PBEsol run on Cs1 Hg4 K3 Sb4 [P2/m] (remark: doubtful: it includes the strain energy of another functional's geometry) finished: formation energy per atom = -0.36 eV per atom
PET-OMat-S (machine-learned potential) run on Cd2Mg2SeTe3 [Pmm2] finished: Voigt–Reuss–Hill shear modulus = 13.41 GPa, aggregate Young's modulus Y (VRH) = 35.87 GPa, highest Gamma-point phonon wavenumber of the calculated cell = 261.6 cm-1, Poisson's ratio (Voigt–Reuss–Hill average) = 0.338, longitudinal sound speed in the polycrystalline material = 3.468 km s⁻¹, transverse acoustic velocity vT in polycrystalline form = 1.716 km s⁻¹
r2SCAN run on Ba4 Bi1 Sb1 [P4/mmm], (2+2) SL finished: near-Fermi-level density of states (DOS, window half-width ≈ 0.4 eV) = 0.537 states/eV per atom
PET-OMat-S (machine-learned potential) run on Ag1 Mn1 O2 [P63/mmc] (remark: doubtful: it relaxed to a cell whose proportions differ from the given one's by over 8%) finished: cell volume per atom = 13.0 Å^3/atom
GLLB-SC run on Ge4 S1 Se3 [Pm] finished: directional harmonic mean hole mass ⟨1/mh*⟩⁻¹ = 0.607 mₑ
MACE-MPA-0 (machine-learned potential) run on hexagonal close-packed columbium finished: cell volume per atom = 18.8 Å^3/atom [experimental value: Nb (Im-3m): volume = 17.98 Å³/atom (diffraction)]
PET-OMat-S (machine-learned potential) run on Pt2 Sr1 [Fd-3m] finished: cell volume per atom = 20.4 Å^3/atom
rev-vdW-DF2 run on iron diiodide (FeI2), freestanding sheet finished: magnetic moment = 1.33 μ_B/atom
PBEsol run on MgZnO2 [P-4m2] finished: a = 3.252 Å, cell length c = 4.482 Å, ρ = 4.264 g/cm³, average nearest-neighbour interatomic distance = 1.971 Å, average distance between Zn and its 4 nearest neighbours = 1.982 Å
PBE run on CuAu-ordered AlGaN2, (1+1) SL finished: ρ = 4.624 g/cm³, average nearest-neighbour interatomic distance = 1.923 Å, a = 3.168 Å, cell length c = 4.462 Å, average distance between Al and its 4 nearest neighbours = 1.907 Å, average distance between Ga and its 4 nearest neighbours = 1.969 Å
PBEsol run on PdNiGe2 [Pmc21] finished: formation energy per atom = -0.43 eV per atom
PBEsol run on Li4ZnFeO4 [P-3m1], 1 + 1 superlattice (remark: doubtful) finished: near-Fermi-level density of states (DOS, window half-width ≈ 0.4 eV) = 0.177 states/eV per atom, spin polarization around the Fermi energy = -100 %, max. atomic spin moment ms = 3.533 μ_B
PBE run on Ge1 Pd1 Pt1 Si1 [Pmn21], (2+2) SL finished: ρ = 10.46 g/cm³, average nearest-neighbour interatomic distance = 2.485 Å, a = 3.605 Å, lattice constant b = 11.54 Å, cell length c = 6.143 Å, average distance between Pt and its 10 nearest neighbours = 2.737 Å
MACE-MPA-0+D3(BJ) (machine-learned potential) run on As1 Ga3 In3 P5 [Cm], (2+2) SL finished: formation energy per atom = -0.25 eV per atom
PBEsol run on Cd2Zn2TeSe2S [R3m], 2 + 2 superlattice finished: formation energy per atom = -0.52 eV per atom
PBE+D3(BJ) run on cobalt(IV) oxide (CoO2), freestanding sheet, 180°-twisted bilayer, O-on-O stacking finished: magnetic moment = 0.33 μ_B/atom